| formula | space group | system | theory | remark | result | measured |
|---|---|---|---|---|---|---|
| rhombohedral AlGaMg₃O₆ | R3m | - | MACE-MPA-0 (machine-learned potential) | - | bulk modulus 148 GPa | - |
| Si | - | - | Tersoff (force field) | - | volume 20.0 Å³ per atom | volume 20.02 Å³/atom (diffraction) |
| PbMgS2 | P3m1 | - | GGA-PBEsol | - | hole mass (harmonic mean over directions) 0.628 m_e | - |
| HfZrGe2O8 | I-4 | +3% biaxial strain in the (001) plane, other dimensions held | GGA-PBE | doubtful | hole mass (harmonic mean over directions) 3.760 m_e; energy relative to the unstrained cell 29.87 meV/atom | - |
| trigonal SiC | P3m1 | +1.5% biaxial strain in the (0001) plane | EDIP (force field) | - | energy relative to the unstrained cell 7.249 meV/atom; mean in-plane stress, positive in tension 7.332 GPa | - |
| rhombohedral ordered In₀.₅Al₁.₅O₃ | R3 | - | GGA-PBEsol | - | density 5.081 g/cm³; mean distance to the nearest neighbour 1.904 Å; lattice constant a 4.974 Å; lattice constant c 13.35 Å; mean distance from the In site to its 6 nearest neighbours 2.171 Å | - |
| orthorhombic ordered Ge₀.₅Si₀.₅O₂ | Cmmm | - | HSEsol | - | calculated band gap 5.05 eV | - |
| Al4Se3S | P3m1 | - | PBE+D3(BJ) | doubtful | lattice constant c 16.13 Å | - |